Simulation summary

rev-vdW-DF2 gives Ni3TeO6 in R3 a longitudinal wave velocity vl of 6.56 km s⁻¹, a shear-wave speed of 3.39 km s⁻¹ and a Debye temperature of 516 K.
optB88-vdW predicts that C15 HfMo2 has a heat of formation of -0.16 eV per atom. Experimentally, HfMo2 (Fd-3m) has a formation enthalpy of -19.2 kJ/mol (powder, high-temperature direct synthesis calorimetry).
LDA predicts that gamma-CuI in F-43m has a longitudinal wave velocity vl of 3.60 km s⁻¹, a shear-wave speed of 1.72 km s⁻¹ and a Debye temperature of 194 K. In the lab, it shows a longitudinal speed of sound of 2.797 km/s (zincblende, single crystal, 300 K, Hill average of single-crystal constants, ultrasonic pulse) and a Debye temperature of 181 K (zincblende).
B3LYP gives SrBi2Nb2O9 in Cmc21 a calculated Eg^dir of 4.31 eV. In the lab, it shows a band gap of 3.43 eV (orthorhombic).
r²SCAN+rVV10 gives RbClO3 in R3m a heat of formation of -0.88 eV per atom. In the lab, it shows a formation enthalpy of -392.4 kJ/mol (298 K).
vdW-DF3-opt2 gives tetragonal CsAuCl3 perovskite a cell parameter a of 7.353 Å and a length of lattice vector c of 10.810 Å. Experiment gives CsAuCl3 (I4/mmm) a = 7.49, c = 10.87 Å (tetragonal perovskite superlattice).
r2SCAN predicts that Ti2CS MAX phase has an isotropic modulus of rigidity of 141 GPa, an effective isotropic Young modulus Y of 338 GPa, an orientation-averaged Poisson's ratio of 0.201, a C11 of 352 GPa, a C12 of 102 GPa and a C13 of 104 GPa. Experimentally, it has a shear modulus of 129 GPa (polycrystal, sound velocity), a Young's modulus of 292 GPa (hexagonal MAX phase, polycrystal, 298 K, sound velocities) and a Poisson's ratio of 0.16 (211 MAX phase).
r²SCAN-L gives chalcopyrite CuAlSe2 in I-42d a heat of formation of -0.71 eV per atom.
revPBE predicts that Ba2YGaTe5 in Cmc21 has a calculated band gap of 0.59 eV. In experiments on it, the band gap is 1.08 eV (powder, diffuse reflectance).
SCAN gives MnBr2 in P-3m1 a cell parameter a of 3.849 Å and a length of lattice vector c of 6.425 Å. In experiments on it, a = 3.868 Å (CdI2 type).
vdW-DF-cx predicts that fluorite EuF2 has a cell parameter a of 5.791 Å. When EuF2 (Fm-3m) is measured, a = 5.84 Å (fluorite, nearest to 1:2 stoichiometry obtained, may contain some trifluoride).
G0W0 from HSE06 gives NaYTe4O10 in P42/nbc (at the r2SCAN geometry) a calculated Eg^dir of 5.69 eV.
r2SCAN gives WCl4 in C2/m an atomic volume of 24.7 A^3/atom.
HSE06 gives Ta3N5 in Cmcm a calculated band gap of 2.27 eV.
optB88-vdW gives HoB2 in P6/mmm a heat of formation of -0.65 eV per atom.
MS2 predicts that Sr4V2O4(Se2O5)(SeO3)4 in Fdd2 has an atomic volume of 15.2 A^3/atom. In the lab, Sr4V2O4(Se2O5)(SeO3)4 (Fdd2) shows a volume of 14.90 Å³/atom (296 K, diffraction).